First-principles data

According to RPBE, the (102) surface of MgGa2SnAs4 (I-42m) has an adsorption energy of whole NH3 in RPBE of -0.87 eV.

At the r2SCAN+rVV10 level, Zr2SeS2 (#12) shows a density of 5.10 g/cm³, an energy above competing phases of 11 meV/atom, a cohesive energy of 5.95 eV/atom and a states at Fermi level of 0.45 per eV per atom.

At the r2SCAN+rVV10 level, a (211)-oriented L21 Ni2TaGa surface (nonmagnetic calculation) shows a work function of 4.50 eV.

According to r²SCAN, a (221)-oriented Mo2MnB2 surface (#127) has a surface energy of 3.27 J/m2.

At the r2SCAN+rVV10 level, a (10-11)-oriented Sc3GeN2 surface (#194) shows a surface energy of 1.85 J/m2.

According to r2SCAN+D4, Ta3Te4Se2 (C2/m) has a formation energy of -0.59 eV/atom.

According to r2SCAN+rVV10, a (11-20)-oriented Pd6Al surface (#166) has a surface energy of 1.80 J/m2.

In experiments on HfMo2 (Fd-3m), the formation enthalpy is -19.2 kJ/mol, or -0.06633 eV/atom (powder, high-temperature direct synthesis calorimetry). According to r²SCAN, HfMo2 (#194) has a formation energy of -0.17 eV/atom.